First-principles data

Crystal & Space group & Case & Method & Remark & Result & experimental value \\
\hline
In2N & I41/amd & - & GGA-PBEsol & - & lowest ω_opt(Γ) (< 0 if imaginary) -77.89 cm^-1 & - \\
Rb2LaBiTe2S2 & P2/m & - & GGA-PBEsol & - & ε∞ (isotropic average) 7.138; isotropically averaged refractive index n(λ → ∞) 2.672 & - \\
monoclinic LaAuSe2 & C2/m & in the unit cell of LaAuS2 & r²SCAN & - & lowest ω_opt(Γ) (< 0 if imaginary) 10.15 cm^-1; ε∞ (isotropic average) 7.122; isotropically averaged refractive index n(λ → ∞) 2.669 & - \\
orthorhombic gallium(II) sulfide & Pnnm & uniaxial strain ε = +2% along [100] & r2SCAN+D4 & - & static k value 10.1 & unstrained GaS (P63/mmc): static permittivity = 8.63 (average over crystal directions) \\
orthorhombic TaMoIr2 & Cmmm & - & PBEsol+DMFT & - & largest lasting magnetic moment of any d shell in the paramagnetic regime 0.125 μB; largest unscreened (instantaneous) d-shell local moment 1.756 μB; quasi-particle mass in units of the bare band mass 1.047 & - \\
LuIn3O4F4 & P1 & - & r²SCAN & - & density 7.121 g/cc; ⟨dNN⟩ 2.152 Å; lattice parameter along the a axis 5.256 Å; lattice constant b 5.387 Å; c lattice constant 5.482 Å; average distance d_avg from In to the 7 nearest atoms 2.229 Å & - \\
YCu2GeP & I4mm & - & HSE & - & density of states N(E) averaged over approximately EF ± 0.2 eV 0.362 states/eV per atom & - \\
Ti2AuNi3Al2 & P-4m2 & - & MACE-MPA-0 (machine-learned potential) & - & lowest ω_opt(Γ) (< 0 if imaginary) 43.40 cm^-1 & - \\
monoclinic InAl3GaPAs4 & Cm & - & HSE & - & calculated band-gap energy 2.02 eV & - \\
monoclinic Ca2SnGeS4 & P2/m & - & MS1 & - & cell volume per atom 23.5 Å^3/atom & - \\
cubic Na3AuO & Pm-3m & - & DFT-LDA & - & polycrystalline shear modulus in the Voigt-Reuss-Hill approximation 24.56 GPa; Hill-averaged Young's modulus 61.52 GPa; elastic stiffness coefficient c11 83.49 GPa; elastic stiffness coefficient c12 20.32 GPa; elastic stiffness coefficient c44 20.75 GPa & - \\
rhombohedral Rb4KH5 & R-3m & - & GGA-PBEsol & doubtful & effective mass of electrons 0.47 m0 & - \\